Benchmark for Ga2(HPO3)3 (P63/m)

Volume: lab: 11.55 Å³/atom (diffraction) | calculated: r2SCAN 11.65 Å³/atom; r2SCAN+rVV10 11.26 Å³/atom; PBE 12.36 Å³/atom; MACE-MPA-0 (machine-learned potential) 12.33 Å³/atom
Lattice constant a: lab: 7.914 Å (diffraction) | calculated: PBE 8.12 Å
Lattice constant c: lab: 7.241 Å (diffraction) | calculated: PBE 7.356 Å